Within Hartree-Fock, As substituting for Se (site 2 of 3) in Cs2La2SSe3 in P3m1 (16.7% As) (remark: doubtful: the cells may be in different spin or electronic states, so their differences needn't come from the stated change) is found to have a computed max. energy gap near EF of 0.882 eV and a computed occupied-unoccupied gap of 0.000 eV.
Within r²SCAN+D3(BJ)+SOC, the neutral sulfur vacancy (site 3 of 5) in ZnCd₅S₅Te in Cm, monoclinic (36 atoms per supercell, pure elements as reference) (remark: doubtful: it includes the strain energy of another functional's geometry) is found to have a formation energy of 3.50 eV.
Within r2SCAN, neutral hydrogen at an interstitial site in La₄As₂SbBi in P2/m, monoclinic (32-atom host supercell) is found to have a maximum host-atom displacement of 0.178 Å.
As measured, GeS (orthorhombic layered, Pnma) has an ionisation energy of 5.74 eV (XPS). A free-standing 2D crystal of GeS in P6₃mc, hexagonal (thickness of 2 layers) was studied in rev-vdW-DF2 (remark: doubtful), where its IP equals 6.39 eV.
Within r2SCAN, the (311) surface of L12 TiPt3 in Pm-3m (3.5 Å film) is found to have an average nearest-neighbour interatomic distance of 2.552 Å, a z_max − z_min of the slab's atomic positions of 2.334 Å and a minimum interatomic distance of 2.470 Å.
Within r²SCAN+SOC, a (112̄0) slab of barium lanthanum palladium phosphide BaLaPd₂P₂ in P3̄m1, trigonal (slab thickness = 4.2 Å) is found to have a vacuum work function of 3.10 eV.
Iron at the chromium position in tantalum chromium carbide Ta₃CrC₄ in P4/mmm, tetragonal (1/4 substitution) was studied in PBEsol+DMFT, where its maximum PM-phase persistent d-shell moment equals 1.587 μ_B and its maximum equal-time d-shell moment equals 2.364 μ_B.
As measured, K3PdH5 (P4/mbm) has a = 7.432, c = 5.811 Å (diffraction). K3PdH5 in P4/mbm was studied in HSE06, where its unit-cell edge length a equals 7.407 Å and its lattice constant c equals 5.819 Å.
In4NPAs2 in Pmm2 was studied in GFN1-xTB (tight binding), where its bulk modulus B0 equals 56 GPa.
Within LDA, gallium at the magnesium position in magnesium zinc sulfide MgZnS₂ in P4̄m2, tetragonal (1/8 substitution) (remark: doubtful: it includes the strain energy of another functional's geometry) is found to have a substitutional energy of 2.60 eV.
The (11-20) surface of SrIrZn2 in R-3m (8.6 Å film) was studied in HSE03, where its computed band gap equals 0.00 eV.
Zr2Mo2SiGe in P21/m was studied in MACE-MPA-0 (machine-learned potential), where its isotropic shear modulus μ (Hill approximation) equals 99.50 GPa, its Hill-averaged Young's modulus equals 252.6 GPa, its highest Gamma-point phonon wavenumber of the calculated cell equals 356.6 cm^-1, its mixing enthalpy with respect to Pnma ZrMoSi and Pnma ZrMoGe equals -3.188 meV/atom, its Poisson's ratio (Voigt–Reuss–Hill average) equals 0.269 and its longitudinal wave velocity of the polycrystalline aggregate equals 6.439 km s⁻¹.
Within r2SCAN, neutral magnesium on the tin site in Mg-Pt-Sn compound MgPt₆Sn in P4/mmm, tetragonal (32 atoms per supercell, pure elements as reference) is found to have a formation energy of -0.87 eV.
the indium gallium aluminum phosphide In₃Ga₂Al₃P₈ in Pm, monoclinic was studied in GFN1-xTB (tight binding), where its isotropic shear modulus μ (Hill approximation) equals 31.40 GPa, its Hill-averaged Young's modulus equals 82.10 GPa, its Poisson's ratio (Voigt–Reuss–Hill average) equals 0.307 and its HV (empirical estimate) equals 4.742 GPa.
Within MACE-MPA-0 (machine-learned potential), the Sc-Mn-Rh compound Sc₂MnRh₃ in Cmmm, orthorhombic (remark: without LO-TO splitting) is found to have a highest-frequency Γ mode without LO–TO splitting of 240 cm^-1.
Within MEAM (force field), MnFe4Ni in Amm2 is found to have an isotropic shear modulus μ (Hill approximation) of 67.66 GPa, a Hill-averaged Young's modulus of 178.7 GPa, a Poisson's ratio (Voigt–Reuss–Hill average) of 0.321, a longitudinal wave velocity of the polycrystalline aggregate of 5.692 km s⁻¹, a vt (polycrystal) of 2.924 km s⁻¹ and a Debye temperature derived from elastic moduli of 428.4 K.
the Sr-Sc-Pd-Al compound SrScPd₂Al in I4̄m2, tetragonal was studied in vdW-DF, where its N(E) within ~0.2 eV of EF equals 0.697 states/eV per atom.
Mg₂Ge₂SeS₂Te₃ in Cm, monoclinic was studied in HSE03, where its computed band gap equals 0.23 eV.
Within SG4, a (100) slab of Ba-Mg-In compound Ba₆Mg₂In in Fmmm, orthorhombic (slab thickness = 6.1 Å) is found to have a vacuum work function of 2.39 eV.
Within B3PW91, strontium at the calcium position in K2NiF4-type Ca₂SiO₄ (1/10 substitution) is found to have a computed max. energy gap near EF of 6.385 eV and a computed occupied-unoccupied gap of 6.385 eV.
A (0001) slab of platinum telluride Pt₃Te₈ in R3̄, rhombohedral (slab thickness = 3.6 Å) was studied in r2SCAN, where its surface formation energy equals 0.30 J m⁻².
Al substituting for Sn in Cd3SnSe4 in I-42m (1 in 4) was studied in r²SCAN-L (remark: doubtful: it includes the strain energy of another functional's geometry), where its substitutional energy equals -0.59 eV.
A (010) slab of tin tantalum niobium oxide SnTaNbO₆ in Cm, monoclinic (slab thickness = 7.7 Å) was studied in PBEsol, where its electron affinity equals 3.77 eV.
Within PBEsol, antimony at the selenium position (site 2 of 3) in HgCd₅SSe₅ in R3, rhombohedral (1/20 substitution) (remark: doubtful) is found to have a total spin moment ms of the cell of 0.239 μ_B and a maximum atom-resolved spin moment of 0.052 μ_B.